DFT results

* cubic CsRbTe (space group F-43m): r²SCAN+rVV10 bulk modulus B0 13 GPa
* cubic Ge7Hf6Ni16 (space group Fm-3m): DFT (r2SCAN) bulk modulus B0 198 GPa
* monoclinic As5Mg2Sn2Tl (space group C2): DFT (r2SCAN) bulk modulus B0 51 GPa
* monoclinic Cs2LaNdSe4 (space group P2/m): r²SCAN+rVV10 bulk modulus B0 37 GPa
* monoclinic AgF7Hf (space group P2_1): r²SCAN+rVV10 bulk modulus B0 46 GPa
* Ba3SrZr2Nb2O12 (space group P-3): DFT (r2SCAN) bulk modulus B0 121 GPa
* monoclinic ordered Zr0.5Ti0.5O2 (space group P2/c): DFT (r2SCAN) bulk modulus B0 203 GPa [experimental value: Zr0.5Ti0.5O2 (columbite-type (alpha-PbO2), disordered cations, Pbcn): bulk modulus 144 GPa (ceramic, 300 K, high-pressure x-ray diffraction)]
* tetragonal NaO2Y2 (space group I4/mmm): r²SCAN+rVV10 bulk modulus B0 28 GPa
* rhombohedral AcHf2N4Nb (space group R-3m): DFT (r2SCAN) bulk modulus B0 217 GPa
* monoclinic As2GaGeRh4 (space group Pm): r²SCAN+rVV10 bulk modulus B0 179 GPa
* hexagonal AsNb2Se2 (space group P6_3/mmc): DFT (r2SCAN) bulk modulus B0 49 GPa
* rhombohedral yttrium tungstate (space group R-3c): DFT (r2SCAN) bulk modulus B0 49 GPa
* FeNiSb (space group P-62m): DFT (PBEsol) bulk modulus B0 68 GPa
* monoclinic Hf2O3Te (space group P2_1/c): r²SCAN+rVV10 bulk modulus B0 69 GPa
* rhombohedral Ge2HoNaTe4 (space group R-3m): r²SCAN+rVV10 bulk modulus B0 38 GPa
* trigonal ordered Hg0.8Cd0.2S (space group P3m1): r²SCAN+rVV10 bulk modulus B0 62 GPa
* tetragonal LaNi2P2 (space group I4/mmm): DFT (r2SCAN) bulk modulus B0 101 GPa
* orthorhombic AsS6Sb3 (space group Pmc2_1): r²SCAN+rVV10 bulk modulus B0 28 GPa
* hexagonal Ba5I2O9Ru2 (space group P6_3/mmc): DFT (r2SCAN) bulk modulus B0 40 GPa
* triclinic AlB6Fe7 (space group P-1): DFT (r2SCAN) bulk modulus B0 230 GPa
* orthorhombic Bi7PdZr3 (space group Pnma): DFT (r2SCAN) bulk modulus B0 81 GPa
* YAl3Te6 (space group P-31c): r²SCAN+rVV10 bulk modulus B0 12 GPa
* 2H-gold: r²SCAN+rVV10 bulk modulus B0 166 GPa [experimental value: Au (fcc, Fm-3m): bulk modulus 173 GPa]
* Sr12GeAs3N4 (space group P21/m): DFT (r2SCAN) bulk modulus B0 50 GPa